DFT results

* In2NAs in P-4m2: MACE-MPA-0 (machine-learned potential) volume 22 Å³ per atom
* wurtzite AlN in P63mc, -1.5% biaxial strain in the (0001) plane: HSE06@PBE computed smallest direct gap 5.871 eV [measured: unstrained AlN (hexagonal, P63mc): band gap 6.3 eV]
* L10 CuPd in P4/mmm: PET-OMAD-S (machine-learned potential) shear modulus (Hill average) 47.66 GPa, Young's modulus (Hill average) 130.6 GPa, highest zone-centre vibration of the computed cell 239.3 cm⁻¹, Poisson's ratio (Hill average) 0.370
* stishovite (SiO2) in P42/mnm: HSE06@PBE computed band gap 7.5 eV [measured: optical gap 8.75 eV (single crystal, 290 K, optical absorption threshold)]